Computed values

1. tetragonal perovskite PbTiO3, -0.8% uniaxial strain along [110]: PET-OMat-S+D3(BJ) (machine-learned potential) (remark: without LO-TO splitting) highest-frequency Γ mode without LO–TO splitting 688 1/cm [measured: unstrained PbTiO3 (tetragonal, P4mm): highest zone-centre phonon 794 cm⁻¹ (single crystal, A1(LO3) mode, Raman)]
2. rhombohedral rhenium gold chloride ReAu2Cl6 (space group R-3): LDA (remark: not the ground state; doubtful; without LO-TO splitting) highest-frequency Γ mode without LO–TO splitting 359 1/cm
3. monoclinic SrScGa8 intermetallic (space group C2/m): PET-OMat-S (machine-learned potential) (remark: without LO-TO splitting) highest-frequency Γ mode without LO–TO splitting 237 1/cm
4. tetragonal WTiGe2Si2 (space group P4mm): MACE-MPA-0 (machine-learned potential) (remark: without LO-TO splitting) highest-frequency Γ mode without LO–TO splitting 296 1/cm
5. orthorhombic gallium aluminum antimonide Ga2AlSb3 (space group Imm2): vdW-DF-C09 (remark: without LO-TO splitting) highest-frequency Γ mode without LO–TO splitting 315 1/cm
6. hexagonal TiAl intermetallic (space group P-6m2), -0.8% biaxial strain in the (11-20) plane: PET-OMat-S (machine-learned potential) (remark: without LO-TO splitting) highest-frequency Γ mode without LO–TO splitting 340 1/cm
7. rhombohedral cadmium chloride CdCl2 (space group R-3m): LDA (remark: without LO-TO splitting) highest-frequency Γ mode without LO–TO splitting 234 1/cm
8. trigonal WSiC2 (space group P3m1): SevenNet-l3i5 (machine-learned potential) (remark: without LO-TO splitting) highest-frequency Γ mode without LO–TO splitting 918 1/cm
9. WC-type NbN (space group P-6m2): LDA (remark: without LO-TO splitting) highest-frequency Γ mode without LO–TO splitting 560 1/cm
10. tetragonal ScSi2NbO8 (space group I-4m2): PBE (remark: without LO-TO splitting) highest-frequency Γ mode without LO–TO splitting 1005 1/cm
11. rhombohedral LuOF (space group R-3m): PBEsol (remark: without LO-TO splitting) highest-frequency Γ mode without LO–TO splitting 488 1/cm
12. trigonal WNiAl10 intermetallic (space group P312): PET-OMat-S (machine-learned potential) (remark: without LO-TO splitting) highest-frequency Γ mode without LO–TO splitting 392 1/cm
13. ZnO (space group F-43m), +1.5% uniaxial strain along [111]: Tersoff (force field) (remark: without LO-TO splitting) highest-frequency Γ mode without LO–TO splitting 659 1/cm [measured: unstrained ZnO (P63mc): highest zone-centre phonon 551.7 cm⁻¹ (single crystal, 10 K, inelastic neutron scattering)]
14. Mo2Te3S, free-standing 2D crystal, +4.8% biaxial strain in its plane: PBEsol (remark: without LO-TO splitting) highest-frequency Γ mode without LO–TO splitting 359 1/cm
15. tetragonal Ti2WAl9 intermetallic (space group P4/mmm): EAM (force field) (remark: without LO-TO splitting) highest-frequency Γ mode without LO–TO splitting 290 1/cm
16. monoclinic titanium tantalum niobium carbide TiTa2NbC4 (space group Cm): SevenNet-l3i5 (machine-learned potential) (remark: without LO-TO splitting) highest-frequency Γ mode without LO–TO splitting 688 1/cm
17. NiAs-type TiS, +2.25% biaxial strain in the (0001) plane, other dimensions held: PBE (remark: without LO-TO splitting) highest-frequency Γ mode without LO–TO splitting 322 1/cm
18. monoclinic cobalt palladium silicide CoPdSi2 (space group P21): MACE-MPA-0 (machine-learned potential) (remark: without LO-TO splitting) highest-frequency Γ mode without LO–TO splitting 363 1/cm
19. orthorhombic TaNbW2 intermetallic (space group Pmmm): PET-MAD-S 1.6 (machine-learned potential) (remark: without LO-TO splitting) highest-frequency Γ mode without LO–TO splitting 216 1/cm
20. cubic Cr6GaAl intermetallic (space group Pm-3): MACE-MPA-0 (machine-learned potential) (remark: without LO-TO splitting) highest-frequency Γ mode without LO–TO splitting 375 1/cm
21. cubic Au3Sn intermetallic (space group Fm-3m): PET-OMat-S (machine-learned potential) (remark: without LO-TO splitting) highest-frequency Γ mode without LO–TO splitting 96 1/cm
22. PdCu5Sn2 (space group Pm): SevenNet-0 (machine-learned potential) (remark: without LO-TO splitting) highest-frequency Γ mode without LO–TO splitting 193 1/cm
23. trigonal mercury zinc selenide HgZnSe2 (space group P3m1), on the lattice of HgZnS2: PET-OMAD-S (machine-learned potential) (remark: without LO-TO splitting) highest-frequency Γ mode without LO–TO splitting 266 1/cm
24. hexagonal Y2SSe2 (space group P-6m2), +2% biaxial strain in the (0001) plane, other dimensions held: PBEsol (remark: without LO-TO splitting) highest-frequency Γ mode without LO–TO splitting 343 1/cm